Computed values

Compound, Space group, Theory, Result, expt.
K2RuBr6, "C2/m, No. 12", r2SCAN+rVV10, hole eff. mass (b direction) 1.8 mₑ, -
La3PSe6, "Cmc21, No. 36", r2SCAN+rVV10, conduction-band effective mass 2.20 mₑ, -
Ba2Cd, "I4/mmm, No. 139", r2SCAN+rVV10, volume 45.9 Å³ per atom, volume = 46.23 Å³/atom (diffraction)
SrMnO(BO3), Pnma, r2SCAN+U, average manganese spin moment with its induced spin polarisation included 4 μ_B, -
RbNa2Cu3As2, "R-3m, No. 166", r2SCAN, valence-band separation E_v1 − E_v2 0.00 eV, -
Co3InSn2, "P6/mmm, No. 191", r2SCAN, unscreened intraband plasma energy 2.48 eV; lowest plasmon energy 14.72 eV; solar absorptance of an opaque sample 48 %; luminous transmittance T_lum for a 10 nm thin film 28 %; avg. Im ε_inter for λ from 800 to 2500 nm 34, -
La2ThSe5, "Pnma, No. 62", r2SCAN+rVV10, valence-band separation E_v1 − E_v2 0.04 eV, -
BaRhIn6, P4/mmm, r2SCAN, bulk modulus B_0 58 GPa, -
Sr2Pd3In5, "Cmc21, No. 36", r2SCAN, average Bader volume per Sr atom 18.7 Å³; average Bader volume per Pd atom 24.9 Å³; average Bader volume per In atom 24.2 Å³, -
NaPbCuS2, "P2/c, No. 13", r2SCAN, conduction-band effective mass 0.40 mₑ, -
Cu2ZnTiS4, I-42m, r2SCAN, dE_g/dP 13.9 meV/GPa; calculated slope of E_g versus the natural logarithm of volume -1.17 eV; calculated change in the smallest direct energy gap per unit volumetric strain -1.46 eV; bulk modulus of elasticity 84.3 GPa, -
ScInO, "R-3m, No. 166", r2SCAN, nearest-neighbour bond length d(Sc–O) 2.06 Å; nearest-neighbour In–In distance 3.09 Å, -
C13H11ClN2O2, P-1, r2SCAN+rVV10, ΔE_f -0.09 eV atom⁻¹, -
Ca2Rh3P3, Pmmn, r2SCAN, small-sphere absorption in water over the 400–700 nm range 18 μm²/μm³; small-sphere absorption in water over the 700–1350 nm range 5.5 μm²/μm³, -
Yb3AuO6, "P-1, No. 2", r2SCAN, volume 13.0 Å³ per atom, -
K2Sc2TeS6, "C2/m, No. 12", r2SCAN+rVV10, valence-band separation E_v1 − E_v2 0.59 eV, -
PuSn2, "I41/amd, No. 141", r2SCAN, nearest-neighbour bond length d(Pu–Sn) 3.18 Å; nearest-neighbour Sn–Sn distance 3.22 Å, -
Pd3Cu2In2, C2/m, r2SCAN, "ε″ (interband, 3 eV) 7.4; ε″ (interband, 5 eV) 6.4", -
KTbMgBr6, "P-31c, No. 163", r2SCAN+rVV10, m_e* in the ab plane 1.8 mₑ; electron effective mass along [001] 6.3 mₑ, -
Mg3Ir2PtIn3, "P-62m, No. 189", r2SCAN, (ρλ)_max (worst transport axis) 18.4 ×10⁻¹⁶ Ω m², -
SrNiGe, "Pnma, No. 62", r2SCAN, plasma frequency 2.50 eV; √⟨v_F²⟩ 3.17 ×10⁵ m/s; ρ_0λ product 26.1 ×10⁻¹⁶ Ω m²; smallest principal plasma frequency 1.64 eV; largest principal value of ω_p 3.02 eV; ρλ along the most favorable axis 19.3 ×10⁻¹⁶ Ω m², -
Sc4NiAu3, "P4/mmm, No. 123", r2SCAN, density of states at the Fermi level 0.63 per eV per atom, -
RaAlH5, Pna21, r2SCAN, valence-band separation E_v1 − E_v2 0.00 eV, -
CuAu3Ga, "P-1, No. 2", r2SCAN, density of states at the Fermi level 0.29 per eV per atom, -